the ZnBeTe2 (110) surface [I-42d, tetragonal] (8.3 Å slab) was studied in HSE06 hybrid DFT, where its theoretical Eg (direct) equals 3.028 eV. the Si (010) surface [P21/m, monoclinic] (3.8 Å thick hydrogen-passivated film) was studied in DFT (PBEsol), where its theoretical Eg (direct) equals 2.866 eV. Measurements on bulk Si (Fd-3m) find a smallest direct gap of 3.4 eV (300 K). Within r2SCAN meta-GGA, the TlAgI2 (101) surface [I4/mcm, tetragonal] (11.1 Å slab) is found to have a theoretical Eg (direct) of 2.548 eV. Within HSE12, the Ga2AgAsSe2 (100) surface [I-4m2, tetragonal] (4.0 Å slab) is found to have a theoretical Eg (direct) of 1.228 eV. The (11-20) surface of 2H-YCuO2 [P63/mmc] (8.8 Å film) was studied in HISS, where its theoretical Eg (direct) equals 3.861 eV. Within HSE06+D3, an atomically thin sheet of alpha-MgCl2 (2 ML) is found to have a theoretical Eg (direct) of 7.380 eV and a hole conductivity effective mass (directional harmonic mean) of 6.646 m_0. In the lab, bulk MgCl2 (R-3m) shows a band gap of 9.2 eV. Within HSE06 hybrid DFT, the OsRuTe4 (110) surface [P2/m, monoclinic] (12.8 Å slab) is found to have a theoretical Eg (direct) of 1.117 eV. Ca3STe2 [P63/mmc, hexagonal] was studied in sX-LDA, where its theoretical Eg (direct) equals 2.819 eV. Within HISS, ZnInScSe3 [Cmcm, orthorhombic] is found to have a theoretical Eg (direct) of 2.360 eV. An atomically thin sheet of Bi2PoSe2 [R3m, rhombohedral] (1 monolayer) was studied in r2SCAN+D3(BJ), where its theoretical Eg (direct) equals 1.153 eV. the YLaBC2 (100) surface [I4mm, tetragonal] (7.5 Å slab) was studied in HSE06 hybrid DFT, where its theoretical Eg (direct) equals 0.227 eV. HgGeS [P3m1, trigonal] was studied in MS1, where its theoretical Eg (direct) equals 1.715 eV. A sheet of 2H-CdI2 [P-3m1] (4 layers) was studied in rev-vdW-DF2, where its theoretical Eg (direct) equals 2.366 eV. When CdI2 (P63mc) is measured, the smallest direct gap is 3.8 eV (at an unstated temperature, by optical reflectivity, on a single crystal). Zn2MgRb2Se4 [C2/m, monoclinic] was studied in r2SCAN meta-GGA, where its theoretical Eg (direct) equals 2.600 eV. Within HSE06 hybrid DFT, the AgLaOSe (100) surface [P4/nmm, tetragonal] (10.2 Å slab) is found to have a theoretical Eg (direct) of 1.618 eV. Within HISS+SOC, the BNbO4 (110) surface [F-43m, cubic] (13.4 Å slab) is found to have a theoretical Eg (direct) of 3.927 eV. Within HSE06 hybrid DFT, the AlInAsSb (11-20) surface [P3m1, trigonal] (10.8 Å slab) is found to have a theoretical Eg (direct) of 1.562 eV. InSiS3 [P-31m, trigonal] was studied in rev-vdW-DF2, where its theoretical Eg (direct) equals 1.842 eV. Within DFT (PBEsol), the CuMgP (110) surface [F-43m, cubic] (4.1 Å slab) is found to have a theoretical Eg (direct) of 0.235 eV. the LaCa2SbO6 (001) surface [P21/c, monoclinic] (4.1 Å slab) was studied in HSE06 hybrid DFT, where its theoretical Eg (direct) equals 3.237 eV. Within HSE06 hybrid DFT, the (100) surface of RbICl [P-1] (18.3 Å film) is found to have a theoretical Eg (direct) of 2.953 eV. The (010) surface of KCNSe [P21/c] (11.2 Å film) was studied in r2SCAN meta-GGA (remark: doubtful: the cell isn't fully relaxed), where its theoretical Eg (direct) equals 4.371 eV. Within SG4, the NiZr2S4 (010) surface [Cm, monoclinic] (9.1 Å slab) is found to have a theoretical Eg (direct) of 0.269 eV. the Pb6MgS7 (001) surface [C2/m, monoclinic] (9.1 Å slab) was studied in HSE06 hybrid DFT, where its theoretical Eg (direct) equals 2.018 eV. The (11-20) surface of MgHg3ZnTe5 [R3m] (4.5 Å film) was studied in HSE06 hybrid DFT, where its theoretical Eg (direct) equals 2.379 eV. The (100) surface of InGa2As2Sb [Imm2] (4.2 Å film) was studied in r2SCAN meta-GGA, where its theoretical Eg (direct) equals 1.654 eV. Within HSE12s, the AlInSrGe2 (11-20) surface [P3m1, trigonal] (8.7 Å slab) is found to have a theoretical Eg (direct) of 0.379 eV. YSeF [P63/mmc] was studied in HSE06 hybrid DFT, where its theoretical Eg (direct) equals 3.599 eV. β-SrCN2 was studied in HISS, where its theoretical Eg (direct) equals 5.891 eV. Within HSE06+D3, an atomically thin sheet of SnTiSe4 [P2/c, monoclinic] (1 monolayer) is found to have a theoretical Eg (direct) of 1.089 eV. The (100) surface of MgTiO3 [P-1] (10.0 Å film) was studied in sX-LDA, where its theoretical Eg (direct) equals 5.150 eV. Experiment gives bulk MgTiO3 (R-3) a band gap of 3.7 eV (298 K). Within r2SCAN meta-GGA, the TlPbCsBr6 (11-20) surface [P312, trigonal] (3.8 Å slab) is found to have a theoretical Eg (direct) of 2.259 eV.